| Formula | Space group | Case | Method | Result | experimental value |
|---|---|---|---|---|---|
| scacchite (MnCl2) | R-3m | gap: HSE06, wavelength: 589, thickness: 500 | r2SCAN+U+rVV10 with independent particles and HSE06's gap, at long wavelengths | static refractive index in the independent-particle approximation 1.82; Δn(ω→0) in the IPA 0.046 | refractive index 1.622 (scacchite, at 589 nm, along c) |
| CrAgSe2 | Fd-3m | - | DFT (r2SCAN) | volume 20 Å^3/atom | CrAgSe2 (R3m): volume 20.74 Å³/atom (300 K, diffraction) |
| CrFe4O8 | R3m | - | r2SCAN+U | formation energy per atom -1.7 eV atom⁻¹ | - |
| BiLa4KSe8 | I-4 | - | DFT (r2SCAN) | net spin moment 0.0 μ_B/atom | - |
| MnMgO3 | R-3 | - | hybrid DFT (HSE06) | calculated minimum direct band gap 4.31 eV; mass density 4.41 g cm⁻³ | - |
| Tl2TeO6 | P-31m | - | hybrid DFT (HSE06) | calculated band gap 0.0 eV | - |
| PbGd4O4Br | P42/mmc | - | r2SCAN+rVV10 | formation energy per atom -3.0 eV atom⁻¹ | - |
| ordered Sn0.5Ge0.5S | Cm | - | r2SCAN+rVV10 | volume 23 Å^3/atom | - |
| Zn3NiLa2 | Cm | - | DFT (PBE) | formation energy per atom -0.3 eV atom⁻¹ | - |
| Cd2BiLuO6 | R-3 | - | r2SCAN+rVV10 | formation energy per atom -1.9 eV atom⁻¹ | - |
| Fe2CoS6 | P2_1 | - | r2SCAN+rVV10 | formation energy per atom -0.5 eV atom⁻¹ | - |
| NaLaC2O6 | Pmc2_1 | - | hybrid DFT (HSE06) | calculated band gap 6.6 eV | - |